First-principles data

* orthorhombic CrMnSe₂ in Imm2: r2SCAN meta-GGA magnetic moment 2.11 μB per atom
* BiVO2Se2 in Cmmm: DFT (PBE) magnetic moment 0.11 μB per atom
* WVO4 in P21/c, spins alternating (001) planes: DFT (PBE) magnetic moment 0.00 μB per atom
* cubic TiNiAl₂ in Fm3̄m: DFT (PBE) (remark: doubtful) magnetic moment 0.32 μB per atom
* CoFe in P-3m1: DFT (PBEsol) (remark: doubtful) magnetic moment 0.00 μB per atom; vs expt.: CoFe (ordered CsCl type, Pm-3m): saturation moment per atom 2.5 μB (298 K, atomically ordered, approximate value)
* rhombohedral La₂CoNiO₆ in R3̄: PBE+U magnetic moment 0.30 μB per atom
* Heusler Co2MnGa in Fm-3m, +4.5% uniaxial strain along [110]: DFT-LDA magnetic moment 1.05 μB per atom; vs expt.: unstrained Co2MnGa (L2_1 full Heusler, Fm-3m): saturation moment per atom 0.975 μB (single crystal, 50 K, vibrating sample magnetometry)
* monoclinic FePb₂TaO₆ in C2/m: r2SCAN meta-GGA magnetic moment 0.50 μB per atom
* orthorhombic MnFePtNi in Pmmm, (100) biaxial strain, ε_∥ = +2%, ε_⊥ = 0: revPBE (remark: not the ground state) magnetic moment 1.71 μB per atom
* trigonal Cd₄Mn₂S₃Se₃ in P3m1, in the Cd₄Zn₂S₃Se₃ lattice: r2SCAN meta-GGA magnetic moment 0.83 μB per atom
* cubic MnFeIn₄O₈ in F4̄3m, +1% (001) biaxial strain: PW91 (remark: not the ground state) magnetic moment 0.65 μB per atom
* tetragonal CsCo₂Ta₃O₁₀ in P4/mmm: r2SCAN meta-GGA magnetic moment 0.38 μB per atom